First-principles data

Calculations on BeZn3STe3 (space group R3m) with MACE-MPA-0 (machine-learned potential) yield a bulk modulus of 50 GPa. With MACE-MPA-0 (machine-learned potential), we obtain for Ca2IrH5 (calcium iridium hydride) (space group I4mm, no. 107) a bulk modulus of 56 GPa. Calculations on ordered Sr0.5Ca0.5ZrO3 (space group Imm2, no. 44) with rigid-ion Morse (force field) yield a bulk modulus of 174 GPa. With MACE-MPA-0 (machine-learned potential), we obtain for ordered SrNi2Si1.5Ge0.5 (space group Amm2, no. 38) a bulk modulus of 62 GPa. Calculations on LaCu2GaGe (space group I4mm) with DFT-PBEsol yield a bulk modulus of 102 GPa. Calculations on SrPdCuGe2 (strontium palladium copper germanide) (space group I-4m2, no. 119) with DFT-HSE06 yield a bulk modulus of 81 GPa. Calculations on CdGaAsS (space group R3m, no. 160) with DFT-PBEsol yield a bulk modulus of 65 GPa. Calculations on Ba2SbBr (space group P4/mmm) with DFT-PBEsol yield a bulk modulus of 28 GPa. Calculations on CaAgO2 (calcium silver oxide) (space group C2/m, no. 12) with DFT-r2SCAN yield a bulk modulus of 106 GPa. Calculations on Lu2CS (space group P63/mmc, no. 194) with PET-MAD-S 1.6 (machine-learned potential) yield a bulk modulus of 113 GPa. Calculations on In2BiP (indium bismuth phosphide) (space group P-4m2, no. 115) with PET-OMAD-S (machine-learned potential) yield a bulk modulus of 46 GPa. Calculations on ErCoZn intermetallic (space group Imma, no. 74) with PET-OMat-S (machine-learned potential) yield a bulk modulus of 101 GPa. With DFT-HSE06, we obtain for Sr2PdLiN (strontium palladium lithium nitride) (space group P4/mmm, no. 123) a bulk modulus of 49 GPa. In experiments on MgSe (Fm-3m), the bulk modulus is 62.8 GPa (powder, energy-dispersive X-ray diffraction under pressure). Calculations on NiAs-type magnesium selenide with DFT-PBEsol yield a bulk modulus of 65 GPa. With PET-MAD-S 1.6 (machine-learned potential), we obtain for ordered Cd0.875Zn0.125Te (space group P3m1, no. 156) a bulk modulus of 38 GPa. With DFT-PBEsol, we obtain for SrPd2Zn intermetallic (space group R-3m, no. 166) a bulk modulus of 58 GPa. With PET-OMat-S (machine-learned potential), we obtain for zinc indium selenide (space group P-42m, no. 111) a bulk modulus of 34 GPa. With PET-MAD-S 1.6 (machine-learned potential), we obtain for MgZn3Se2Te2 (space group P3m1) a bulk modulus of 47 GPa. Calculations on AgInSiSe4 (space group I-4, no. 82) with DFT-PBEsol yield a bulk modulus of 35 GPa. Calculations on ordered Ga0.25Al0.75P0.25Sb0.75 (space group Pm, no. 6) with DFT-r2SCAN yield a bulk modulus of 62 GPa. Calculations on Cr4In (space group I4/m) with MACE-MPA-0 (machine-learned potential) yield a bulk modulus of 132 GPa. With HSE06+D3(BJ), we obtain for Hf2ZrSe2Te4 (space group P3m1, no. 156) a bulk modulus of 37 GPa. With PET-OMAD-S (machine-learned potential), we obtain for ZrTiIr (space group Imma) a bulk modulus of 158 GPa. With HISS, we obtain for ordered Ba0.5Sr0.5AuSi2P3 (space group Pm, no. 6) a bulk modulus of 46 GPa.